[GGA-PBEsol] MgO (Fm-3m): atomic volume = 9.4 Å³/atom; vs experiment: volume = 9.44 Å³/atom (diffraction)
[GGA-PBE] rocksalt magnesium selenide: computed bandgap = 1.82 eV; vs experiment: MgSe (zinc blende, F-43m): band gap = 4.05 eV (300 K)
[GGA-PBEsol] chalcopyrite silver gallium telluride (remark: doubtful: the gap is so narrow that the bands may be inverted): orientationally averaged effective hole mass (harmonic average) = 0.074 m_e
[PET-MAD-S 1.6 (machine-learned potential)] zincblende indium phosphide, at 8 GPa: atomic volume = 23.3 Å³/atom; vs experiment: InP (F-43m) at ambient pressure: volume = 25.03 Å³/atom (diffraction)
[HSE03] Al2NP (Pmc21): computed bandgap = 1.15 eV
[GGA-PBEsol] orthorhombic Ta2NbCN2 (Amm2): atomic volume = 11.4 Å³/atom
[GGA-PBEsol] YP (Fm-3m): atomic volume = 22.0 Å³/atom; vs experiment: volume = 22.57 Å³/atom (diffraction)
[GGA-PBEsol] tetragonal SrCu2Se2 (I4/mmm) (remark: doubtful): atomic volume = 19.5 Å³/atom
[PET-OMAD-S (machine-learned potential)] alpha-germanium telluride, +1% (0001) biaxial strain: strain energy Es = 1.198 meV/atom, average in-plane normal stress (+ tensile, − compressive) = 0.721 GPa
[SevenNet-0 (machine-learned potential)] AgNO3 (R-3c): atomic volume = 13.8 Å³/atom; vs experiment: AgNO3 (Pbca): volume = 12.97 Å³/atom (diffraction)
[r²SCAN] Ti2InC MAX phase: ab-plane electron-phonon resistivity at room temperature = 8.775 μΩ cm, phonon-limited electrical resistivity ρc at room temperature = 41.15 μΩ cm, total EPC strength λ = 0.136, conduction-electron mean free path at room temperature = 18.37 nm; vs experiment: resistivity = 20 μΩ cm (polycrystal, 295 K)
[GGA-PBEsol] gamma-CuTi-type ZrAg, +3.6% [110] uniaxial strain: total EPC strength λ = 0.279, conduction-electron mean free path at room temperature = 8.458 nm
[GGA-PBEsol] trigonal silicon carbide (P3m1), at 7.5 GPa (remark: without LO-TO splitting): highest Γ-point phonon frequency = 952 cm-1; vs experiment: SiC (3C (zinc blende), F-43m) at ambient pressure: highest zone-centre phonon = 797.5 cm⁻¹ (292 K, FTIR reflectance)
[GGA-PBEsol] fluorite titanium dioxide (Fm-3m): lowest zone-center optical phonon frequency (negative if imaginary) = 37.66 cm-1
[GGA-PBEsol] rhombohedral Ba3Al3Si2GeH3 (R3): atomic volume = 20.4 Å³/atom
[GGA-PBEsol] tetragonal NbIr2Al (P4/mmm): computed bandgap = 0.00 eV
[GGA-PBEsol] cubic VFe2In (Fm-3m): incompressibility = 216 GPa
[PET-OMat-S (machine-learned potential)] trigonal MoVC (P3m1), same cell size and shape as TaVC: elastic stiffness constant C44 = 63.19 GPa, ν (Hill average) = 0.265, polycrystalline longitudinal elastic wave velocity vl = 6.516 km s⁻¹, polycrystalline transverse sound velocity = 3.686 km s⁻¹, θD^el = 526.3 K
[GGA-PBEsol] silver indium telluride chalcopyrite: Hill shear modulus = 14.48 GPa, aggregate Young's modulus Y (VRH) = 39.19 GPa, elastic stiffness constant C11 = 56.17 GPa, elastic stiffness constant C12 = 38.65 GPa, elastic stiffness constant C13 = 38.64 GPa, elastic stiffness constant C33 = 56.06 GPa
[HSE06@PBE] fluorite-type lead fluoride: computed bandgap = 5.69 eV; vs experiment: band gap = 5.84 eV (298 K, reflectance)
[PET-OMAD-S (machine-learned potential)] cubic beryllium telluride (F-43m), at 4 GPa: atomic volume = 20.8 Å³/atom
[mBJ] KRhO2 (R-3m) (remark: doubtful): electron band mass = 3.11 m_e
[PET-OMat-S (machine-learned potential)] cubic NaLi2P (Fm-3m): incompressibility = 39 GPa
[PET-OMat-S+D3(BJ) (machine-learned potential)] cubic boron nitride (F-43m), +3% (001) biaxial strain: atomic volume = 6.1 Å³/atom; vs experiment: unstrained BN (F-43m): volume = 5.91 Å³/atom (diffraction)
[r²SCAN] rhombohedral WMoN (R3m): room-temperature resistivity = 34.8 μΩ cm
[PET-OMAD-S (machine-learned potential)] cubic lithium aluminide (Fd-3m), same cell size and shape as LiZn: polycrystalline longitudinal elastic wave velocity vl = 8.146 km s⁻¹, polycrystalline transverse sound velocity = 4.643 km s⁻¹, θD^el = 639.4 K
[HSE06@PBE] cubic Na3Sb (Fm-3m): computed bandgap = 1.09 eV; vs experiment: Na3Sb (hexagonal, Na3As type, P63/mmc): band gap = 1.1 eV (n-type)
[PET-OMAD-S (machine-learned potential)] delafossite CuGaO2 (R-3m), at 5 GPa: atomic volume = 10.6 Å³/atom; vs experiment: CuGaO2 (R-3m) at ambient pressure: volume = 11.32 Å³/atom (diffraction)
[GGA-PBEsol] rocksalt yttrium monoselenide: conduction-electron mean free path at room temperature = 3.610 nm
[WC] tetragonal YGaN2 (P-4m2): electron band mass = 0.22 m_e
[GGA-PBEsol] cubic potassium fluoride (Fm-3m): theoretical density = 2.604 g/cm3, average distance from each atom to its closest neighbor = 2.646 Å, lattice constant a = 5.292 Å, avg. NN distance at the K site (6 neighbors) = 2.646 Å; vs experiment: density = 2.48 g/cm³ (carobbiite), a = 5.33 Å
[PBEsol on HSE06 bands + spin-orbit coupling] wurtzite indium nitride, +3% (0001) biaxial strain: μn (directional avg., T = 300 K) = 5203 cm²/(V s), average electron mobility in the strained plane at room temperature = 5727 cm²/(V s), electron drift mobility at room temperature, perpendicular to the strain plane = 4155 cm²/(V s), hole mobility μh at room temperature (averaged over directions) = 83.46 cm²/(V s), mean in-plane hole mobility at room temperature (plane of strain) = 48.98 cm²/(V s), out-of-plane hole mobility at room temperature (normal to the strain plane) = 152.4 cm²/(V s); vs experiment: unstrained InN (P63mc): electron mobility = 3300 cm²/(V s); unstrained InN (wurtzite, P63mc): hole mobility = 30 cm²/(V s) (300 K)